Computed values

We ran r2SCAN+rVV10, harmonic on tetragonal KInTe₂ [I4/mcm, no. 140] and found that its lowest zone-centre optical mode frequency calculated with r2SCAN (negative if imaginary) is 52 cm^-1, its max. phonon frequency at q = 0 (r2SCAN, without NAC) is 190 cm^-1, its lowest cell-doubling phonon frequency (r2SCAN, negative if imaginary) is 31 cm^-1, its r²SCAN minimum phonon frequency (negative if imaginary, otherwise set to 0) is 0 cm^-1, its highest r2SCAN phonon frequency is 192 cm^-1 and its mode-averaged phonon frequency ω_avg from the r2SCAN meta-GGA is 100 cm^-1.
We ran r²SCAN on TiWB [Cmcm] and found that its surface energy of the most stable facet and termination in the B-rich limit is 2.15 J/m^2 and its work function Φ for the most stable facet and termination at the B-rich limit is 3.35 eV.
When the (010) surface plane of orthorhombic K₂Th₂Se₅ [Cmcm, no. 63] is calculated with r2SCAN+rVV10, the surface formation energy is 0.54 J/m^2.
We ran r²SCAN on cubic lead(II) zirconate [Pm-3m, no. 221] and found that its ΔHf is -2.65 eV/atom.
When monoclinic ZrS₃ (zirconium trisulphide) [P2₁/m, no. 11] is calculated with HSE06, the theoretical band-gap energy is 1.93 eV. Experiment gives it an optical gap of 2.08 eV (ZrSe3 type, single crystal, indirect exciton gap, E perpendicular to b, optical absorption).
When RhPd2 [P-3m1] is calculated with PBEsol, the K0 is 233 GPa.
When orthorhombic NaTa₃O₈ [Ibam, no. 72] is calculated with HSE06, the theoretical minimum vertical gap between the valence and conduction bands is 4.44 eV and the theoretical electronic band gap Eg with SOC included is 4.24 eV.
When the (210) surface plane of tetragonal BaMg₉Ag₂ [I4₁/amd, no. 141] is calculated with r²SCAN, the work function is 3.38 eV.
We ran r²SCAN on monoclinic Tl₄Si₅O₁₂ [C2/c, no. 15] and found that its ΔHf is -2.42 eV/atom.
We ran r²SCAN on tetragonal Ti₃BiTe [P4/nmm, no. 129] and found that its modulus of rigidity is 19 GPa and its Young's modulus of elasticity is 48 GPa.
When phosphorus substituting for sulfur (P_{S}) in triclinic C₅H₇ON₃S·3H₂O [P-1, no. 2] is calculated with r2SCAN+rVV10, against HSE06's band edges, the ionisation energy of the defect's deepest level with respect to the closer band edge is 1.72 eV, the donor transition level below the conduction band minimum is 2.87 eV, the acceptor CTL w.r.t. VBM is 2.48 eV, the classical capture barrier height in the configuration coordinate diagram is 2.36 eV and the photon energy at the acceptor emission maximum is 2.04 eV.
When the (110) surface of Y3GaO6 [Cmc21] is calculated with r²SCAN, the IP is 5.61 eV.
We ran r2SCAN, against HSE06's band edges on boron substituting for phosphorus (B_{P}) in tetragonal Cd₂SnSiP₄ [I-4, no. 82] and found that its donor transition level below the conduction band minimum is 1.49 eV, its acceptor CTL w.r.t. VBM is 0.49 eV and its ionisation energy of the defect's deepest level with respect to the closer band edge is 0.71 eV.
We ran r²SCAN on K2HgGeTe4 [I-42m] and found that its calculated density is 5.25 g/cm^3, its decomposition energy (negative if stable) is -10 meV atom⁻¹ and its E_coh is 2.53 eV/atom.
When the (11-1) surface plane of monoclinic CuGa₃(NO₂)₄(NO₃)₁₆ [C2, no. 5] is calculated with r2SCAN+rVV10 (remark: may be polar), the surface formation energy is 0.25 J/m^2.
When rock-salt SnTe [Fm-3m] is calculated with r2SCAN+rVV10, the average volume per atom is 31.7 A^3/atom. As measured, it has a volume of 31.55 Å³/atom (diffraction).
When antimony substituting for selenium (Sb_{Se}) in monoclinic Cu₂Al₂Se₃S [C2, no. 5] is calculated with r2SCAN, against HSE06's band edges, the acceptor CTL w.r.t. VBM is 1.33 eV and the ionisation energy of the defect's deepest level with respect to the closer band edge is 1.13 eV.
We ran r²SCAN on the (111) surface plane of orthorhombic Zn₁₆Be₁₆Te₃₁S [Imm2, no. 44] and found that its surface formation energy is 0.35 J/m^2.
We ran r²SCAN on MoAlSi [P3212] and found that its average volume per atom is 14.2 A^3/atom.
We ran r2SCAN+rVV10 on the (001) surface plane of monoclinic Ca₂GaSnN [P2₁/m, no. 11] and found that its work function is 2.79 eV.
When CsUO3F [P21/m] is calculated with r²SCAN, the electron polaron level below the CBM is 1.58 eV and the electron self-trapping energy is 0.74 eV.
We ran r²SCAN on monoclinic PrSbO₄ [P2₁/c, no. 14] and found that its average volume per atom is 13.5 A^3/atom.
We ran r2SCAN+rVV10 on the (01-15) surface plane of rhombohedral Ga₂S₃ (digallium trisulfide) [R-3m, no. 166] (remark: perhaps lowered by a distortion) and found that its surface formation energy is 0.34 J/m^2.
We ran r²SCAN on tetragonal BaFe₂As₂ (barium iron arsenide) [I4/mmm, no. 139] and found that its K0 is 60 GPa. As measured, it has a bulk modulus of 65.7 GPa (tetragonal ThCr2Si2-type, 300 K, high-pressure synchrotron powder XRD).
We ran r²SCAN on KNb4O6 [P4/mmm] and found that its K0 is 196 GPa.
We ran r²SCAN on Y2Sc2Ge2O [I4/mmm] and found that its calculated density is 5.14 g/cm^3, its E_coh is 5.49 eV/atom and its density of states at the Fermi level is 0.352 per eV per atom.
When orthorhombic Ti₃ZnB₄ [Pmmm, no. 47] is calculated with r²SCAN, the ΔHf is -0.89 eV/atom.
When tetragonal CaNi₂P₂ [I4/mmm, no. 139] is calculated with r2SCAN+rVV10, the modulus of rigidity is 84 GPa and the Young's modulus of elasticity is 208 GPa.
When triclinic Mg₇RuBe₈Si₁₆P₃₂ [P1, no. 1] is calculated with HSEsol, the calculated density is 2.54 g/cm^3 and the decomposition energy (negative if stable) is 98 meV atom⁻¹.
We ran an optimally tuned hybrid with spin-orbit coupling on cubic barium metastannate and found that its theoretical band-gap energy is 3.12 eV. In experiments on it, the band gap is 2.99 eV (cubic perovskite, single crystal, 298 K, indirect, melt-grown, undoped, optical absorption).
When the neutral iron vacancy (V_{Fe}) in tetragonal FeNi₄Pt₄ [I4/mmm, no. 139] (Fe-rich conditions) is calculated with r²SCAN, the formation energy is 2.31 eV.
When monoclinic Sc₂ZrTe₄ [C2/m, no. 12] is calculated with r²SCAN, the ΔHf is -1.30 eV/atom.